{"compound": "B2 cesium auride", "method": "HSE06", "calculated band gap [eV]": 1.19, "experiment": "band gap = 2.5 eV"}
{"compound": "Mg₂Cs₂Br₃I₃", "space_group": "P6̄m2", "method": "PBEsol", "hole effective mass m_h* harmonically averaged over directions [mₑ]": 0.694, "arithmetic mean of the Voigt and Reuss shear moduli [GPa]": 3.71, "VRH Young's modulus [GPa]": 10.14, "elastic constant C11 [GPa]": 23.70, "elastic constant C12 [GPa]": 7.76, "elastic constant C13 [GPa]": 4.20}